Simulation summary

Calculations on Au2CoSn (Fm-3m) with r2SCAN yield a DOS near E_F (about ±0.2 eV) of 0.501 states/eV per atom, a mean Fermi speed of 5.266 10⁵ m/s, a DOS spin polarization near E_F of -49.91 % and a largest single-site spin moment (m_max) of 2.082 μ_B.

Calculations on ordered AlAs0.5Sb0.5 (P4/mmm) (pressurized to 1 GPa) with r2SCAN yield a DOS near E_F (about ±0.2 eV) of 0.492 states/eV per atom.

Calculations on V4CN3 (Pm-3m) with TPSS yield a DOS near E_F (about ±0.2 eV) of 0.774 states/eV per atom, a G_Hill of 174.9 GPa, an isotropic Young's modulus in the Voigt–Reuss–Hill (VRH) scheme of 445.4 GPa, a C11 of 629.4 GPa, a C12 of 176.2 GPa and a C44 of 146.9 GPa.

With PBEsol, we obtain for Ag3Pt (Pm-3m) (+2.25% equibiaxial strain in (001), other strain components zero) a DOS near E_F (about ±0.2 eV) of 0.292 states/eV per atom, a mean Fermi speed of 8.343 10⁵ m/s, an E_strain of 14.05 meV/atom and an avg. in-plane stress (+ = tension) of 6.200 GPa.

With PBEsol, we obtain for CrAu4 (I4/m) (under uniaxial strain of -1% in the [100] direction) a DOS near E_F (about ±0.2 eV) of 0.513 states/eV per atom, a DOS spin polarization near E_F of 30.50 % and a largest single-site spin moment (m_max) of 3.574 μ_B. In the lab, unstrained CrAu4 (Au4X structure, I4/m) shows an ordered moment of 3.2 μB (for Cr, literature magnetic measurement).

With LDA, we obtain for TiNb3Co4 (P4/mmm) (-1% equibiaxial strain in (001)) a DOS near E_F (about ±0.2 eV) of 1.642 states/eV per atom and a largest single-site spin moment (m_max) of 0.002 μ_B.

With PBEsol, we obtain for FePtNi2 (Pmma) (under uniaxial strain of -1.2% in the [100] direction) a DOS near E_F (about ±0.2 eV) of 0.805 states/eV per atom, a DOS spin polarization near E_F of -57.06 %, a largest single-site spin moment (m_max) of 2.952 μ_B, an E_strain of 1.625 meV/atom and a σ_uniaxial (tensile > 0) of -3.697 GPa.

Calculations on CoAgRu (Imm2) (lattice fixed to that of CoAgCu) with PBEsol yield a DOS near E_F (about ±0.2 eV) of 1.206 states/eV per atom, a mean Fermi speed of 2.338 10⁵ m/s, a DOS spin polarization near E_F of 23.77 % and a largest single-site spin moment (m_max) of 0.970 μ_B.

Calculations on AgF (Pm-3m) (+1% biaxial strain in the (001) plane) with PBE (remark: doubtful) yield a DOS near E_F (about ±0.2 eV) of 0.113 states/eV per atom.

Calculations on TiTa (Cmmm) (under uniaxial strain of +2.4% in the [100] direction, other dimensions fixed) with PBEsol+SOC yield a DOS near E_F (about ±0.2 eV) of 1.850 states/eV per atom and a mean Fermi speed of 3.246 10⁵ m/s.

With LDA, we obtain for BaPd2P2 (P4/mmm) (remark: doubtful) a DOS near E_F (about ±0.2 eV) of 0.367 states/eV per atom.

With PBEsol, we obtain for PTaSi2 (R3m) (pressurized to 8 GPa) a DOS near E_F (about ±0.2 eV) of 0.323 states/eV per atom and a mean Fermi speed of 7.070 10⁵ m/s.

Calculations on a sheet of WMoTe2S2 with PBE yield a DOS near E_F (about ±0.2 eV) of 0.332 states/eV per atom.

With PBEsol, we obtain for Ta2Nb2WC5 (Imm2) a DOS near E_F (about ±0.2 eV) of 0.394 states/eV per atom.

Calculations on TaZrCN (R3m) with PBE yield a DOS near E_F (about ±0.2 eV) of 0.296 states/eV per atom and a mean Fermi speed of 7.631 10⁵ m/s.

Calculations on NbRu2Al (Fm-3m) with LDA (VWN) yield a DOS near E_F (about ±0.2 eV) of 0.080 states/eV per atom.

With r2SCAN, we obtain for CsLaSn2S6 (P4/mmm) a DOS near E_F (about ±0.2 eV) of 0.148 states/eV per atom.

Calculations on AgIn2Bi2 (I4mm) with LDA yield a DOS near E_F (about ±0.2 eV) of 0.511 states/eV per atom.

Calculations on NbTiIr4 (F-43m) with PBEsol yield a DOS near E_F (about ±0.2 eV) of 1.321 states/eV per atom.

Calculations on Mg3Au3GaSb (R3m) with PBE yield a DOS near E_F (about ±0.2 eV) of 0.309 states/eV per atom.

Calculations on PbRuPAs (P3m1) with LDA yield a DOS near E_F (about ±0.2 eV) of 0.546 states/eV per atom and a mean Fermi speed of 5.222 10⁵ m/s.

With r2SCAN, we obtain for HfTa2W2C5 (Imm2) (under uniaxial strain of +1.2% in the [010] direction) a DOS near E_F (about ±0.2 eV) of 0.390 states/eV per atom, an E_strain of 2.737 meV/atom and a σ_uniaxial (tensile > 0) of 6.692 GPa.

Calculations on PbCdSSe (P4/mmm) with r2SCAN yield a DOS near E_F (about ±0.2 eV) of 0.110 states/eV per atom.

Calculations on ordered Sn0.25Ge0.75 (P3m1) (+1.6% equibiaxial strain in (0001)) with LDA yield a DOS near E_F (about ±0.2 eV) of 0.063 states/eV per atom, an E_strain of 5.693 meV/atom and an avg. in-plane stress (+ = tension) of 2.286 GPa.

With LDA (VWN), we obtain for YTaP2Cl2 (P-6m2) (remark: doubtful) a DOS near E_F (about ±0.2 eV) of 0.689 states/eV per atom.

With revPBE, we obtain for MnFeCoNi5 (Pmm2) a DOS near E_F (about ±0.2 eV) of 0.739 states/eV per atom, a DOS spin polarization near E_F of -14.28 % and a largest single-site spin moment (m_max) of 3.123 μ_B.

Calculations on rock-salt InN (Fm-3m) with PBEsol (remark: doubtful) yield a DOS near E_F (about ±0.2 eV) of 0.010 states/eV per atom.

With PBE, we obtain for TiWAg2S4 (P3m1) (pressurized to 1 GPa) a DOS near E_F (about ±0.2 eV) of 0.395 states/eV per atom, a DOS spin polarization near E_F of 10.47 % and a largest single-site spin moment (m_max) of 0.216 μ_B.

With PBEsol, we obtain for NiB (Pnma) a DOS near E_F (about ±0.2 eV) of 0.401 states/eV per atom.

With PBE, we obtain for Ta3Nb2C5 (R-3m) a DOS near E_F (about ±0.2 eV) of 0.345 states/eV per atom.

Calculations on InSb (Immm) (-1.5% equibiaxial strain in (100)) with PBEsol yield a DOS near E_F (about ±0.2 eV) of 0.399 states/eV per atom, a mean Fermi speed of 12.51 10⁵ m/s, an E_strain of 4.740 meV/atom and an avg. in-plane stress (+ = tension) of -1.478 GPa.

Calculations on PtCoOSe (R3m) (+0.75% uniaxial strain along [1-100]) with PW91 (remark: doubtful) yield a DOS near E_F (about ±0.2 eV) of 0.490 states/eV per atom.